DFT results

According to DFT-r2SCAN, Ag2Zn8Al3 (No. 10) has a volume per atom of 16 Å³ per atom.

At the DFT-r2SCAN level, LaNi6Zn6 (No. 71) shows a volume per atom of 14 Å³ per atom.

At the r2SCAN+rVV10 level, CaAl2Br8 (No. 15) shows a volume per atom of 32 Å³ per atom.

At the DFT-r2SCAN level, SrRh2GeP (No. 107) shows a volume per atom of 19 Å³ per atom.

According to r2SCAN+rVV10, C11H13Cl2N3OPt (No. 2) has a volume per atom of 11 Å³ per atom.

When LiH2AsO4 (Pna21) is measured, the volume is 11.31 Å³/atom (diffraction). According to DFT-r2SCAN, LiH2AsO4 (No. 33) has a volume per atom of 11 Å³ per atom.

According to r2SCAN+rVV10, C22H14BrN3 (No. 9) has a volume per atom of 10 Å³ per atom.

According to DFT-r2SCAN, Zr2Ni3Si4 (Cmce) has a volume per atom of 14 Å³ per atom.